DFT results

| Formula | Space group | Case | Functional | Remark | Result | experiment |
|---|---|---|---|---|---|---|
| double perovskite barium yttrium tantalate | Fm-3m, no. 225 | - | HSEsol | - | formation energy -3.38 eV/atom | - |
| β-Na2S2 | P63/mmc | - | SCAN | - | formation energy -1.02 eV/atom | formation enthalpy -398 kJ/mol (powder, 298.15 K, experimental value quoted from the National Bureau of Standards tables) |
| cubic Hf1 Rh1 | Pm-3m, no. 221 | - | rev-vdW-DF2 | - | formation energy -0.84 eV/atom | formation enthalpy -191.6 kJ/mol, or -0.9929 eV/atom (experimental value quoted from Topor and Kleppa) |
| monoclinic F6 Gd1 K3 | P2_1/c, no. 14 | - | r2SCAN0 | - | theoretical band gap 9.54 eV | - |
| monoclinic Ba2 O18 Te3 V4 | C2/c, no. 15 | - | r2SCAN0 | - | volume 15.2 Å³/atom | volume 15.09 Å³/atom (293 K, diffraction) |
| δ-aluminium oxide hydroxide | Pmn2_1, no. 31 | - | HSE06+D3 | - | isotropic shear modulus 155 GPa; isotropic Young's modulus 364 GPa; isotropic Poisson's ratio 0.171; elastic constant C11 450 GPa; elastic constant C12 76.4 GPa; elastic constant C13 104 GPa | shear modulus 145.2 GPa (single crystal, Brillouin scattering) |
| tetragonal bismuth oxyselenide | I4/mmm, no. 139 | - | PBE+D3 | - | static dielectric constant 143.0 | static permittivity 500 (single crystal, in the basal plane, infrared reflectivity fit) |
| half-Heusler HfCoSb | F-43m | - | r2SCAN meta-GGA | - | formation energy -0.69 eV/atom | - |
| orthorhombic iridium(IV) selenide | Pnma, no. 62 | - | r2SCAN meta-GGA | - | lattice constant a 21.147 Å; lattice constant b 3.762 Å; lattice constant c 5.980 Å | a = 20.94, b = 3.74, c = 5.93 Å (diffraction, on the paper's own axes) |
| CsNO3 | P31 | - | r2SCAN meta-GGA | - | theoretical least direct gap 3.99 eV | - |
| pyrope (Mg3Al2Si3O12) | - | - | DFT-LDA | - | volume 9.1 Å³/atom | volume 9.39 Å³/atom (diffraction) |
| tetragonal Au2 Tm1 | I4/mmm, no. 139 | single point on the r2SCAN geometry | RPA | - | formation energy -0.90 eV/atom | - |
| orthorhombic YFO | - | - | r2SCAN+U | without LO-TO splitting | highest zone-center phonon frequency 650 cm-1 | - |
| CdI2-type titanium(II) chloride | - | - | B3LYP | it relaxed far from the starting structure | lattice constant a 3.790 Å; lattice constant c 10.043 Å | a = 3.561, c = 5.875 Å |
| orthorhombic B1 Fe1 O4 Pb1 | Pnma, no. 62 | - | AM05 | - | theoretical least direct gap 0.30 eV | - |
| cubic gallium monophosphide | - | - | r2SCANh | of the electrons alone, at long wavelengths | refractive index 2.98; birefringence 0.000 | refractive index 3.45 (zincblende, 298 K) |
| L10 FePt | P4/mmm | - | PBE+D3 | - | spin moment of Fe 2.94 μB; spin moment of Pt 0.00 μB | ordered moment 2.8 μB (for Fe, by neutron diffraction, on a bulk sample) |
| tetragonal erbium vanadate | I4_1/amd, no. 141 | - | RPBE | - | formation energy -2.91 eV/atom | - |
| α-SrSiO3 | C2/c | - | B3LYP | - | theoretical band gap 6.64 eV | - |
| Cs3Cu2I5 | Pnma | on the r2SCAN+rVV10 structure | PBE0 | - | theoretical band gap 4.56 eV | band gap 3.8 eV (single crystal) |
| columbite-type nickel(II) niobate | - | - | PBE0 | - | net magnetic moment 0.22 μB/atom | - |
| Cd4P2I3 | Pbca | - | vdW-DF-cx | - | volume 28.4 Å³/atom | volume 28.83 Å³/atom (diffraction) |
| corundum-type Mg4Ta2O9 | P-3c1 | - | HSE06 hybrid DFT | - | formation energy -2.93 eV/atom | - |
| rhombohedral barium chromate(V) | R-3m, no. 166 | - | DFT (PBEsol) | - | lattice constant a 5.684 Å; lattice constant c 21.211 Å | a = 5.73, c = 21.368 Å (hexagonal (rhombohedral) high-temperature phase, 200 K, hexagonal setting, neutron powder diffraction) |